Simulation summary

When tetragonal BaMg$_2$Sb$_2$ in I4/mmm, No. 139 (with the lattice vectors of BaMg$_2$Bi$_2$) is calculated with sX-LDA, the calculated minimum direct energy gap is 1.034 eV.
We ran DFT-r2SCAN on TiMoCu in P4/nmm (+0.75% biaxial strain in the (100) plane) and found that its bulk resistivity at room temperature is 13.3 μΩ·cm.
We ran r²SCAN+D3(BJ) on Ba2CuZn in R3m (at 3 GPa) and found that its calculated band gap is 0.00 eV.
We ran LDA+SOC on tetragonal Sc$_3$Pt$_2$Mg in P4/mmm, No. 123 and found that its calculated band gap is 0.00 eV.
When monoclinic Co$_2$RuAl$_2$ in C2/m, No. 12 is calculated with PBEsol+DMFT, the calculated band gap is 0.00 eV.
When delafossite AgAlO2 in R-3m is calculated with DD-RSH-CAM, the calculated band gap is 3.40 eV. In the lab, it shows a band gap of 3.2 eV (3-layer polytype, powder, diffuse reflectance).
When rock-salt GaN in Fm-3m (-1% biaxial strain in the (111) plane) is calculated with DFT-r2SCAN (remark: without LO-TO splitting), the highest Γ-point phonon frequency is 277 cm-1. Experimentally, unstrained GaN (F-43m) has a highest zone-centre phonon of 552 cm⁻¹.
We ran HSE12 on hexagonal LaPtZn in P6$_3$/mmc, No. 194 and found that its calculated band gap is 0.00 eV.
When tetragonal BaPdGa$_3$ in I4mm, No. 107 is calculated with DFT-PBEsol, the second-order elastic constant C$_{33}$ is 104.8 GPa, the second-order elastic constant C$_{44}$ is 36.85 GPa, the Drude ħω_p (rms average over x, y and z) is 5.185 eV, the bare in-plane plasma frequency ω$_p$,ab is 5.578 eV, the ω$_p$ ∥ c is 4.292 eV and the ρ$_{0λ}$ averaged over transport directions is 12.97 10⁻¹⁶ Ω m².
We ran r²SCAN+D3(BJ) on Li6YLuBi4 in C2/m and found that its heat of formation is -0.81 eV atom⁻¹.
When CsBeBr2Cl in Cmc21 is calculated with DFT-PBEsol, the highest phonon frequency at q = 0 for the cell used in the calculation is 559.7 cm-1 and the mixing energy relative to CsBeCl$_3$ and CsBeBr$_3$ in the Cmc21 structure is 1.497 meV/atom.
We ran DFT-HSE06 on cubic SrCaCdGa in F$\bar{4}$3m, No. 216 and found that its compression modulus is 32 GPa.
When trigonal ScAuS$_2$ in P3m1, No. 156 is calculated with RPA@r²SCAN, the heat of formation is -1.26 eV atom⁻¹.
When trigonal HfSeTe in P$\bar{3}$m1, No. 164 is calculated with r²SCAN+D3(BJ) (remark: without LO-TO splitting), the highest Γ-point phonon frequency is 215 cm-1.
We ran r²SCAN+D3(BJ) on orthorhombic Ga$_3$AlP$_2$As$_2$ in Fmm2, No. 42 and found that its V/N is 21.2 Å³ per atom.
When rhombohedral NaScBi$_2$O$_6$ in R3, No. 146 (+1.5% isotropic strain within the (0001) plane) is calculated with DFT-HSE06, the calculated minimum direct energy gap is 1.635 eV.
We ran AM05 on hexagonal TaVB$_4$ in P6/mmm, No. 191 and found that its calculated band gap is 0.00 eV.
When α-SnS in Pnma (-1% biaxial strain in the (100) plane) is calculated with DFT (LDA), the V/N is 22.7 Å³ per atom. Experiment gives unstrained SnS (Pnma) a volume of 24.19 Å³/atom (diffraction).
When IrNiGe in P4/nmm is calculated with DFT-PBEsol, the V/N is 13.0 Å³ per atom.
When tetragonal Rb$_2$HgO$_2$ in I4/mmm, No. 139 ((110) plane strained biaxially by -3%, remaining dimensions unchanged) is calculated with DFT-PBEsol, the strain energy E$_s$ is 13.47 meV/atom and the mean in-plane stress (negative in compression) is -3.072 GPa.
When MgHgZnCdTe4 in Cm (-3% biaxial strain in the (010) plane) is calculated with DFT-PBEsol, the V/N is 31.5 Å³ per atom.
When rhombohedral AgLiSn$_2$Br$_6$ in R3, No. 146 is calculated with DFT (LDA) (remark: doubtful), the direction-averaged optical dielectric constant is 4.737, the direction-averaged n(0) is 2.176 and the extraordinary minus ordinary refractive index is -0.036.
We ran DFT (LDA) on rhombohedral Cs$_2$ScInBr$_6$ in R$\bar{3}$, No. 148 (remark: doubtful) and found that its CBM effective mass is 1.28 m₀.
We ran DFT-HSE06 on tetragonal Y$_2$BiO$_2$ in I4/mmm, No. 139 (remark: without LO-TO splitting) and found that its highest Γ-point phonon frequency is 540 cm-1.
When trigonal Ba$_2$H$_3$Br in P$\bar{3}$m1, No. 164 is calculated with DFT-PBEsol, the calculated band gap is 1.94 eV.
We ran DFT-PBEsol on trigonal Sr$_3$SSe$_2$ in P$\bar{3}$m1, No. 164 (at a pressure of 2 GPa) and found that its V/N is 27.6 Å³ per atom.
When tetragonal Mg$_3$CuAg$_2$ in P4/mmm, No. 123 (with the lattice vectors of Mg$_3$AuAg$_2$) is calculated with DFT-HSE06, the calculated band gap is 0.00 eV.
When tetragonal Ni$_2$CuIn in P4/mmm, No. 123 is calculated with DFT-HSE06, the V/N is 13.1 Å³ per atom.
We ran DFT-HSE06 on rhombohedral Rb$_3$Al$_2$GaBi$_3$H$_3$ in R3, No. 146 (+3% strain along the [1$\bar{1}$00] axis, no transverse cell relaxation) (remark: doubtful: two programs disagree under PBEsol) and found that its minimum distance from H to its nearest neighbors is 1.645 Å and its longest center-to-vertex distance in the H coordination polyhedron is 1.655 Å.
We ran DFT-PBEsol on Rb2Ba2BiSb in P-4m2 (remark: without LO-TO splitting) and found that its highest Γ-point phonon frequency is 108 cm-1.
When orthorhombic BaZrO$_3$ in Cmmm, No. 65 is calculated with MACE-MPA-0 (machine-learned potential), the lowest Γ-point phonon frequency excluding acoustic modes (imaginary reported as negative) is 53.21 cm-1.
When tetragonal Cs$_2$AgI in P4/mmm, No. 123 is calculated with SevenNet-l3i5 (machine-learned potential) (remark: without LO-TO splitting), the highest Γ-point phonon frequency is 72 cm-1.